Calculated properties

Calculations on Hf2TiO6 in C2/m with r2SCAN+U yield a density of 8.51 g/cm³ and an E_compound − E_competing phases of 97 meV atom⁻¹.
With r2SCAN meta-GGA, we obtain for TaNb3C4 in Cmmm a net magnetic moment μ of 0.00 μ_B/atom.
With r2SCAN+rVV10, we obtain for a (0 1 -1) slab of potassium plumbite (K2PbO2) in P-1 a valence band maximum below the vacuum level of 3.61 eV.
Calculations on Cu16Cd8TiSn7Te32 in I-42m with r2SCAN meta-GGA yield an E_form of -0.29 eV/atom.
With r2SCAN+U, we obtain for iron(II) oxide (FeO) in I4/mmm an average volume per atom of 10.4 Å3/atom. Experiment gives FeO (R-3m) a volume of 10.07 Å³/atom (8 K, diffraction).
With r2SCAN meta-GGA, we obtain for thortveitite-type calcium pyroarsenate an E_form of -2.27 eV/atom.
Calculations on a dilute solid solution of strontium in SrSc15Ge32 in Cm with r2SCAN meta-GGA yield a dissolution energy of the dopant of 0.19 eV, an E_sol(dopant) at the solubility limit of 1.91 eV, an impurity relaxation volume Ω_rel of 19.9 Å^3 and a solute-vacancy binding energy of 0.49 eV.
Calculations on BaSrO2 in I4_1/amd with r2SCAN meta-GGA yield a modulus of rigidity of 45 GPa and a modulus of elasticity of 114 GPa.
With r2SCAN meta-GGA, we obtain for a SrIr2B2(1 0 1) slab in Fddd a γ_surf of 1.59 J/m2.
With r2SCAN+rVV10, we obtain for wurtzite-stannite Ag2ZnGeS4 an E_form of -0.46 eV/atom. In the lab, Ag2ZnGeS4 (phase not stated) shows a formation enthalpy of -448.9 kJ/mol (298.15 K, from equilibrium with GeS, Ge and ZnS, extrapolated from about 500 K, EMF of galvanic cells).
Calculations on N_i in Ni7Pt3 in Pmm2 with r2SCAN meta-GGA yield a binding energy of an extra nitrogen atom to the host lattice of -0.58 eV, a V(host + one N atom) − V(host) of 6.0 Å^3 and a change in total magnetic moment of the cell on adding one N atom of -2.16 μB.
Calculations on the (201) surface of B20 NiSi in P213 (no spin) with DFT (PBEsol) yield a γ_surf of 1.11 J/m2.
Calculations on Zr2BeSi in P21/m with r2SCAN meta-GGA yield a density of 5.34 g/cm³, an E_compound − E_competing phases of -4 meV atom⁻¹, an E_coh per atom of 5.64 eV/atom and an electronic density of states at the Fermi level N(EF) of 0.59 per eV per atom.
Calculations on CaCe2B2N4 in Immm with r2SCAN meta-GGA yield a largest local moment of 0.36 μB, a μ0M of 0.00 T and an E(lowest non-FM order) − E(FM) of -7 meV per magnetic atom.
Calculations on Hg3BeTe4 in I-42m (elements: metals) with r2SCAN+rVV10 yield a formation energy E_f of the most favorable swap defect between two different elements of 0.24 eV.
With HSEsol, we obtain for β-silicon carbide a net magnetic moment μ of 0.00 μ_B/atom.
Calculations on V3MoO4(AsO4)4 in P2 with r2SCAN+rVV10 yield an average volume per atom of 11.6 Å3/atom.
With r2SCAN meta-GGA, we obtain for Mn2FeGeN in P4/mmm an average volume per atom of 12.2 Å3/atom.
With the study of doping limits (r2SCAN, against HSE06's band edges), we obtain for Sr2Cu2MgO2S2 in I4/mmm an n-type doping limit (E_CBM − EF) of 1.94 eV, an E_pin(p-type) − E_VBM of -0.11 eV and a doping limit (lesser of n-type and p-type) of -0.11 eV.
With HSE06 with spin-orbit coupling, we obtain for NaNbSe2 in P63/mmc a calculated electronic band gap of 0.99 eV.
Calculations on ZrMoP in P-62m with r2SCAN meta-GGA yield a B0 of 206 GPa.
With HSE06 hybrid DFT, we obtain for α-tetraphosphorus trisulfide diiodide a calculated electronic band gap of 2.89 eV.
With r2SCAN+rVV10, we obtain for Al4SbP3 in Amm2 a density of 2.99 g/cm³, an E_compound − E_competing phases of 68 meV atom⁻¹ and an E_coh per atom of 4.09 eV/atom.
Calculations on La2Ir2Ga in Cmce with r2SCAN meta-GGA yield a B0 of 109 GPa.